With vdW-DF-cx, we obtain for trigonal TiHf3SSe7 (P3m1, #156) an average DOS within approximately ±0.4 eV of the Fermi level of 0.183 states/eV per atom. With optB88-vdW, we obtain for MgCdZn2Te4 (Amm2) a calculated smallest valence-to-conduction band gap at the same k-point of 0.882 eV. Calculations on cubic PdIn2 (Fm-3m, #225) with MACE-MPA-0 (machine-learned potential) yield an isotropic shear modulus μ (Hill approximation) of 22.66 GPa, a VRH Young's modulus of 61.09 GPa, an elastic constant C11 of 88.87 GPa, an elastic constant C12 of 56.01 GPa, an elastic constant C44 of 28.10 GPa and a polycrystalline Poisson's ratio ν (Hill average) of 0.348. Calculations on 211 MAX phase Ta2AlC (-3% biaxial strain in the (11-20) plane, other dimensions held) with GGA-PBEsol (remark: without LO-TO splitting) yield an ω_max(Γ) of 738 1/cm. With r²SCAN, we obtain for TaRu5Si4 (P4/mmm) a mean atomic volume of 13.0 A^3/atom. Calculations on hexagonal ZnMoN2 (P6_3mc, #186) (+2% biaxial strain in the (10-10) plane) with HSE (remark: doubtful) yield a calculated smallest valence-to-conduction band gap at the same k-point of 1.817 eV. With rVV10, we obtain for monoclinic Sn2HfF8 (C2/m, #12) a heat of formation of -3.08 eV per atom. Calculations on RbGeSbBr6 (P312) with r²SCAN yield a calculated smallest valence-to-conduction band gap at the same k-point of 2.997 eV. Calculations on Sn2GeSe2S (Cm) with HSE yield a calculated band-gap energy of 0.39 eV. Calculations on hexagonal Na3Sr3P2Sb (P-62m, #189) with DD-RSH-CAM yield a calculated smallest valence-to-conduction band gap at the same k-point of 1.693 eV. Calculations on tetragonal AuIn2 (I4/mcm, #140) with PET-OMat-S (machine-learned potential) (remark: doubtful: it relaxed to a cell whose proportions differ from the given one's by over 8%) yield a mean atomic volume of 23.6 A^3/atom. Experiment gives AuIn2 (Fm-3m) a volume of 22.91 Å³/atom (diffraction). Calculations on tetragonal TiTaW2Mo4 (P4/mmm, #123) with GGA-PBEsol yield a mean atomic volume of 15.6 A^3/atom.